We ran DFT-PBE on NiSi2 (Fm-3m, No. 225) (under an applied pressure of 1.5 GPa) and found that its minimum optical phonon frequency ω_min at the Γ point (imaginary modes negative) is 302.9 cm⁻¹.
When Th2BiN2 (I4/mmm, No. 139) (under an applied pressure of 2 GPa) is calculated with DFT (r2SCAN) (remark: without LO-TO splitting), the maximum zone-center phonon frequency (no LO-TO splitting) is 557 cm⁻¹.
We ran DFT-PBE on PbZrO3 (P4mm, No. 99) (+1.2% (100) biaxial strain) and found that its volume is 15.4 Å³/atom. As measured, unstrained PbZrO3 (Pbam) has a volume of 14.25 Å³/atom (300 K, diffraction).
We ran Stillinger-Weber (force field) on hexagonal ZnTe (P63mc, No. 186) and found that its volume is 28.4 Å³/atom. Experiment gives it a volume of 27.59 Å³/atom (diffraction).
When KCdSb (P4/nmm, No. 129) (-2% (001) biaxial strain) is calculated with DFT (LDA), the volume is 28.8 Å³/atom.
We ran DFT-PBEsol on TiV2NbO8 (Pm) (+1.5% uniaxial strain along [001]) and found that its lattice constant a is 5.802 Å, its unit-cell edge length b is 3.830 Å, its unit-cell parameter c is 8.891 Å, its crystal density is 3.115 g/cm³, its mean distance to the closest neighbouring atom is 1.845 Å and its shortest Nb nearest-neighbour distance is 1.839 Å.
When Mo2Se3Te (P3m1) (P3m1 order with 15% unlike pairs) is calculated with PBE+D3(BJ), the E − E(P3m1 order, 6% unlike pairs) is -0.149 meV atom⁻¹.
We ran DFT-PBEsol on SrGeO3 (R32, No. 155) and found that its calculated min. direct gap is 1.498 eV. Experimentally, SrGeO3 (cubic perovskite, Pm-3m) has a smallest direct gap of 3.5 eV.
When CrNiSe2 (P-3m1) (at 5 GPa) is calculated with DFT-PBE, the net spin moment is 0.56 Bohr magnetons per atom.
We ran PET-MAD-S 1.6 (machine-learned potential) on HgZn2Sn3P6 (P-4m2, No. 115) and found that its elastic stiffness coefficient c44 is 48.75 GPa.
We ran DFT-PBE on Co2Ge (Pnma, No. 62) and found that its density of states within about 0.4 eV of the Fermi energy is 1.019 states/eV per atom, its spin polarisation near the Fermi level is -30.02 % and its maximum site-projected spin moment is 0.779 μ_B.
When NiCdGa4Bi4 (C222, No. 21) (under an applied pressure of 4.5 GPa) is calculated with DFT (LDA), the density of states within about 0.2 eV of the Fermi energy is 0.469 states/eV per atom.